Computed values

Rh6Zr2B (Fm-3m); r2SCAN, quasi-harmonic to first order; average linear CTE at 300 K (r2SCAN) 7.6 ppm/K; mean linear CTE (300–1000 K, r2SCAN) 8.2 ppm/K; r2SCAN Grüneisen parameter γ at 300 K 2.01; α_V B_T (300 K, r²SCAN) 5.30 MPa/K
Sn2Cu3Pd3 (P-6m2); r2SCAN, quasi-harmonic to first order; average linear CTE at 300 K (r2SCAN) 17.8 ppm/K; mean linear CTE (300–1000 K, r2SCAN) 18.3 ppm/K; r2SCAN Grüneisen parameter γ at 300 K 2.79; α_V B_T (300 K, r²SCAN) 7.41 MPa/K
PtGa2O5 (C2/m); r2SCAN, quasi-harmonic to first order; average linear CTE at 300 K (r2SCAN) 4.1 ppm/K; mean linear CTE (300–1000 K, r2SCAN) 5.5 ppm/K; r2SCAN Grüneisen parameter γ at 300 K 0.47; α_V B_T (300 K, r²SCAN) 1.15 MPa/K
Ca4LuO10B3 (Cm); r2SCAN, quasi-harmonic to first order; average linear CTE at 300 K (r2SCAN) 8.3 ppm/K; mean linear CTE (300–1000 K, r2SCAN) 9.7 ppm/K; r2SCAN Grüneisen parameter γ at 300 K 1.16; α_V B_T (300 K, r²SCAN) 2.70 MPa/K
HfPt2O6 (P42/mnm); r2SCAN, quasi-harmonic to first order; average linear CTE at 300 K (r2SCAN) 2.2 ppm/K; mean linear CTE (300–1000 K, r2SCAN) 3.5 ppm/K; r2SCAN Grüneisen parameter γ at 300 K 0.61; α_V B_T (300 K, r²SCAN) 1.60 MPa/K
Mn2TiO6 (P42/mnm); r2SCAN, quasi-harmonic to first order; average linear CTE at 300 K (r2SCAN) 5.3 ppm/K; mean linear CTE (300–1000 K, r2SCAN) 6.9 ppm/K; r2SCAN Grüneisen parameter γ at 300 K 1.22; α_V B_T (300 K, r²SCAN) 3.75 MPa/K
NaBC (P63/mmc); r2SCAN+rVV10, quasi-harmonic to first order; average linear CTE at 300 K (r2SCAN) 8.3 ppm/K; mean linear CTE (300–1000 K, r2SCAN) 10.7 ppm/K; r2SCAN Grüneisen parameter γ at 300 K 1.23; α_V B_T (300 K, r²SCAN) 3.17 MPa/K
HfCu3 (Pmmn); r2SCAN, quasi-harmonic to first order; average linear CTE at 300 K (r2SCAN) 12.3 ppm/K; mean linear CTE (300–1000 K, r2SCAN) 12.7 ppm/K; r2SCAN Grüneisen parameter γ at 300 K 1.93; α_V B_T (300 K, r²SCAN) 5.56 MPa/K
CoNd2Ge2 (C2/m); r2SCAN, quasi-harmonic to first order; average linear CTE at 300 K (r2SCAN) 10.7 ppm/K; mean linear CTE (300–1000 K, r2SCAN) 10.8 ppm/K; r2SCAN Grüneisen parameter γ at 300 K 1.18; α_V B_T (300 K, r²SCAN) 2.17 MPa/K
AlSbO4 (P21/c); r2SCAN, quasi-harmonic to first order; average linear CTE at 300 K (r2SCAN) 5.1 ppm/K; mean linear CTE (300–1000 K, r2SCAN) 6.8 ppm/K; r2SCAN Grüneisen parameter γ at 300 K 1.13; α_V B_T (300 K, r²SCAN) 3.11 MPa/K
Ga2BeO4 (Pnma); r2SCAN, quasi-harmonic to first order; average linear CTE at 300 K (r2SCAN) 6.7 ppm/K; mean linear CTE (300–1000 K, r2SCAN) 8.6 ppm/K; r2SCAN Grüneisen parameter γ at 300 K 1.39; α_V B_T (300 K, r²SCAN) 4.30 MPa/K
β-Ga2O3; r2SCAN, quasi-harmonic to first order; average linear CTE at 300 K (r2SCAN) 5.1 ppm/K; mean linear CTE (300–1000 K, r2SCAN) 6.6 ppm/K; r2SCAN Grüneisen parameter γ at 300 K 0.95; α_V B_T (300 K, r²SCAN) 2.74 MPa/K; vs experimental value: linear thermal expansion coefficient 3.65 10⁻⁶/K (295 K, powder X-ray diffraction)